DFT results

1. hcp Co (space group P6_3/mmc, no. 194): DFT (PBEsol) density of electronic states g(E) within roughly 0.2 eV on either side of the Fermi level 0.840 states/eV per atom, average band velocity magnitude at EF 3.796 10⁵ m/s, spin polarisation near the Fermi level -60.96 %, max. atomic spin moment ms 1.561 μ_B [experiment: ordered moment = 1.71 μB (powder, for Co)]
2. Co2NiSi6 (space group Immm, no. 71), copper substituting for cobalt (Cu_Co), x_Cu = 12.5%: DFT (PBE) lattice parameter along the a axis 3.810 Å, lattice constant b 5.394 Å, c 11.42 Å, mean distance between the dopant and its 8 nearest neighbours 2.394 Å, volume change per atom 0.943 %